Formula, Space group, Method, Volume per atom [A^3/atom], expt.
In2Ag2Se3S, "C2, #5", PBEsol, 26.3, -
RhNiCuSi, F-43m, r2SCAN, 11.7, -
ThO2, Fm-3m, SCAN, 14.6, volume 14.57 Å³/atom (diffraction)
SnCoFeCr, "F-43m, #216", PET-OMat-S (machine-learned potential), 14.0, -